InGaAlP<sub>3</sub> (11-20) [P3m1], 4.0 Å film by PBE0@PBE => theoretical lowest direct bandgap 3.482 eV
HgCd<sub>3</sub>S<sub>3</sub>Se [P3m1], neutral Cd interstitial, 32-atom cell by DFT-HSE06 => theoretical largest energy gap near the Fermi level 0.670 eV, theoretical energy gap between occupied and unoccupied states 0.670 eV
ZrO<sub>2</sub> [P4<sub>2</sub>/nmc] by HSE03 => theoretical lowest direct bandgap 5.529 eV; vs measured: ZrO2 (tetragonal, P42/nmc): smallest direct gap = 5.87 eV (film, nanostructure, 5 nm layers in Al2O3 nanolaminate, Al2O3 absorption subtracted, optical transmission and reflection)
Sn<sub>2</sub>GeSe<sub>6</sub> [R-3], 2D form, 1 layer by DFT-HSE06 => valence band maximum below the vacuum level 6.34 eV
Cs<sub>2</sub>HgO<sub>2</sub> (110) [I4/mmm], 12.8 Å film by DFT-PBE => nearest-neighbor distance averaged over all atoms 2.342 Å, film thickness t from the outermost nuclear positions 9.619 Å, minimum nearest-neighbour distance 1.987 Å
TiGeSi [Fdd2] by DFT-PBEsol => lattice parameter along the a axis 4.879 Å, b 8.620 Å, unit cell dimension c 8.349 Å, theoretical density 5.621 g/cc, nearest-neighbor distance averaged over all atoms 2.569 Å, minimum nearest-neighbour distance 2.569 Å
In<sub>2</sub>Ga (001) [I4/mmm], 18.9 Å film by WC (remark: doubtful: it includes the strain energy of another functional's geometry) => surface energy γ 0.48 J m-2
alpha-Ta<sub>5</sub>Si<sub>3</sub> [I4/mcm], Si-site Sb (9-fold site), 8.33% Sb by DFT-PBEsol => mean density of states in a window of roughly ±0.4 eV centred on E<sub>F</sub> 0.396 states/eV per atom
WC-type NbN [P-6m2], O substituting for N, under +1.5% of biaxial strain in the (0001) plane, 1 in 18 by DFT-PBE => mean density of states in a window of roughly ±0.4 eV centred on E<sub>F</sub> 0.106 states/eV per atom
TiSn<sub>2</sub>S<sub>6</sub> [C2/m], 2D form, 2 layers by r2SCAN+D3(BJ) => electron band mass 1.04 mₑ
HfRh3 [Pm-3m], (111) surface, 9.1 Å film by optB86b-vdW => vacuum work function 4.83 eV
Si<sub>4</sub>C<sub>3</sub>Sn [P3m1] by DFT-PBE => mean density of states in a window of roughly ±0.4 eV centred on E<sub>F</sub> 0.274 states/eV per atom
hexagonal CdSe (11-20), 8.6 Å film by PBEsol+D3(BJ) => valence band maximum below the vacuum level 5.88 eV; vs measured: CdSe (P63mc): ionisation energy = 6.6 eV (photoemission threshold)
cotunnite (PbCl<sub>2</sub>), (010)-oriented surface, 9.0 Å film by DFT (LDA) (remark: doubtful: it includes the strain energy of another functional's geometry) => surface energy γ 0.26 J m-2
rock-salt SnSe (001) [Fm-3m], 12.1 Å film by DFT-HSE06 => electron affinity χ 3.54 eV; vs measured: SnSe (orthorhombic (GeS-type, Pnma)): electron affinity = 4.03 eV ((100) face, photoemission plus optical absorption)
Fe<sub>2</sub>CoNi [Imm2] by DFT-PBE => theoretical bandgap 0.00 eV
HfNb2Zr3C3N3 [P31m], (10-10) surface, 4.8 Å film by DFT-r2SCAN => mean density of states in a window of roughly ±0.2 eV centred on E<sub>F</sub> 0.520 states/eV per atom
Na4IrO4 [I4/m], (001) surface, 7.0 Å film by SevenNet-l3i5 (machine-learned potential) => surface energy γ 0.43 J m-2
AlPO<sub>4</sub> (001) [P2<sub>1</sub>], 9.0 Å film by WC => valence band maximum below the vacuum level 7.84 eV
TiRu2Cu [P4/mmm], (110) surface, 8.7 Å film by DFT-r2SCAN => theoretical bandgap 0.00 eV
GaAlN<sub>2</sub> [P3m1], neutral Ga interstitial, 36-atom cell, from the pure elements by DFT-PBE => defect formation enthalpy ΔH<sub>f</sub> 8.98 eV
ScAlN<sub>2</sub> [P3m1], neutral O interstitial, 36-atom cell, from the pure elements by DFT-PBE (remark: doubtful: it includes the strain energy of another functional's geometry) => defect formation enthalpy ΔH<sub>f</sub> -0.27 eV
D023 ZrAl<sub>3</sub> [I4/mmm], Al-site Sn (site 1 of 3), 1 in 30 by DFT-PBEsol => mean density of states in a window of roughly ±0.4 eV centred on E<sub>F</sub> 0.277 states/eV per atom
ScSbTe<sub>3</sub>, 2D form by DFT-PBEsol => lattice parameter along the a axis 4.167 Å, b 7.220 Å, nearest-neighbor distance averaged over all atoms 2.910 Å, z<sub>max</sub> − z<sub>min</sub> of the atomic positions 7.050 Å, average distance from Sc to its 6 nearest neighbors 2.924 Å